Experiment gives Cr2FeS4 (Fd-3m) a volume of 17.85 Å³/atom (diffraction). When spinel Cr$_2$FeS$_4$ is calculated with PBE, the average volume per atom is 17.3 A^3/atom.

Measurements on KAsSe2 (P1) find a volume of 30.79 Å³/atom (diffraction). We ran BEEF-vdW on KAsSe$_2$ in Cc and found that its average volume per atom is 34.4 A^3/atom.

When PbCsCl3 (Pm-3m) is measured, the volume is 35.22 Å³/atom (diffraction). When cubic PbCsCl$_3$ in Pm$\bar{3}$m is calculated with RPBE, the average volume per atom is 40.2 A^3/atom.

When CdI2-type CoBr$_2$ is calculated with r2SCAN+D3 (remark: D3 may have made this false), the average volume per atom is 24.4 A^3/atom.

In the lab, K2Se (Fm-3m) shows a volume of 37.69 Å³/atom (diffraction). We ran HSE06 on antifluorite K$_2$Se and found that its average volume per atom is 38.0 A^3/atom.

In the lab, MgNaF3 (Pnma) shows a volume of 11.31 Å³/atom (diffraction). We ran r²SCAN on perovskite MgNaF$_3$ in Pnma and found that its average volume per atom is 11.1 A^3/atom.

When scheelite-type WBaO$_4$ is calculated with vdW-DF-cx, the average volume per atom is 16.6 A^3/atom.

In the lab, CsGdHgSe3 (Cmcm) shows a volume of 30.58 Å³/atom (153 K, diffraction). When CsGdHgSe3 in Cmcm is calculated with vdW-DF2, the average volume per atom is 35.4 A^3/atom.

When gamma-Ge$_3$N$_4$ in Fd$\bar{3}$m is calculated with optB86b-vdW, the average volume per atom is 10.1 A^3/atom.

Experiment gives Ba(IO3)2·H2O (C2/c) a volume of 14.91 Å³/atom (diffraction). We ran revPBE on Ba(IO$_3$)$_2$·H$_2$O in C2/c and found that its average volume per atom is 17.6 A^3/atom.

Experimentally, CuF2 (P21/c) has a volume of 11.45 Å³/atom (diffraction). When monoclinic CuF$_2$ in P2$_1$/c is calculated with PBE+D3, the average volume per atom is 12.0 A^3/atom.

Measurements on Ta5Si3 (I4/mcm) find a volume of 15.44 Å³/atom (diffraction). When alpha-Ta5Si3 in I4/mcm is calculated with PBEsol, the average volume per atom is 15.6 A^3/atom.

When MnGeAs2 in I-42d is calculated with vdW-DF-cx, the average volume per atom is 22.7 A^3/atom.

In the lab, TbB4 (P4/mbm) shows a volume of 10.25 Å³/atom (diffraction). We ran vdW-DF-cx on TbB$_4$ in P4/mbm and found that its average volume per atom is 10.1 A^3/atom.

Experiment gives Tl2O3 (Ia-3) a volume of 14.61 Å³/atom (diffraction). We ran PBE+D3 on Tl2O3 in Ia-3 and found that its average volume per atom is 15.3 A^3/atom.

In experiments on CdCO3 (R-3c), the volume is 11.39 Å³/atom (diffraction). We ran vdW-DF2 on otavite (CdCO$_3$) and found that its average volume per atom is 12.4 A^3/atom.